DFT results

1. Sb2SSeTe (space group R3m, No. 160), two-dimensional crystal, 2-layer: PBE+D3(BJ) cleavage energy E_cl 0.42 J m-2
2. Al3GaN2As2 (space group R3m, No. 160): BLYP average DOS within approximately ±0.4 eV of the Fermi level 0.145 states/eV per atom
3. Nb (space group Im-3m), (111) surface, 3.8 Å film: optB88-vdW average DOS within approximately ±0.2 eV of the Fermi level 1.162 states/eV per atom
4. Zn2BaP2 (space group I4/mmm, No. 139), As incorporated on the P sublattice, 1 in every 10 substituted: PET-MAD-S 1.6 (machine-learned potential) energy of substitution 0.07 eV
5. ZnMgO2 (space group P-4m2, No. 115): LDA computed largest E_g near the Fermi energy 2.026 eV, computed occupied-unoccupied gap 2.026 eV; vs experimental value: ZnMgO2 (alloy, P63mc): band gap = 4.5 eV (film)
6. FeSi-type CoSi, neutral Co-on-Si antisite, periodic cell with 32 atoms: PBEsol (remark: doubtful: the moment doesn't fit the electron count, so bands are partly filled on this k-mesh) total magnetic moment per cell 4.305 μ_B, maximum local spin moment 1.702 μ_B
7. Si2CGe (11-20) (space group P3m1, No. 156), 5.2 Å thick film: optB88-vdW average DOS within approximately ±0.2 eV of the Fermi level 0.525 states/eV per atom
8. thortveitite-type In2Ge2O7 (110), 5.3 Å thick film: PBE surface energy σ 0.80 J m-2
9. CuBiOTe (space group P4/nmm), (100) surface, 8.0 Å film: r2SCAN E_vac − E_CBM 3.63 eV
10. AuLiI4 (space group P21/c, No. 14): PBE+D3(BJ) heat of formation -0.73 eV atom⁻¹
11. 1T-TiSe2, Sc incorporated on the Ti sublattice, -3.6% biaxial strain in the (0001) plane, 1/9 doping: r2SCAN (remark: doubtful: it includes the strain energy of another functional's geometry) energy of substitution -0.12 eV
12. ilmenite-type SnMgO3 (0001), 9.3 Å thick film: LDA computed VBM–CBM gap 3.15 eV; vs experimental value: SnMgO3 (phase not stated): optical gap = 3.38 eV (film, direct allowed, spray-deposited from 1:1 Mg:Sn solution, annealed at 500 C, Tauc plot)
13. NbTa5N6 (space group Pmm2, No. 25): r2SCAN average DOS within approximately ±0.4 eV of the Fermi level 0.050 states/eV per atom
14. VN, (11-20)-oriented slab, ≈8 Å thick, V → Ti substitution at the outermost V sites: PBEsol work function 3.83 eV
15. TiGe2O6 (001) (space group C2, No. 5), 5.8 Å thick film: PBEsol E_vac − E_CBM 4.92 eV
16. gamma-TeO2 (001) (space group P212121, No. 19), 8.8 Å thick film: HSE06@PBE computed lowest direct bandgap 4.205 eV; vs experimental value: bulk TeO2 (alpha-TeO2 (paratellurite), P41212): smallest direct gap = 3.79 eV (powder, diffuse reflectance spectroscopy)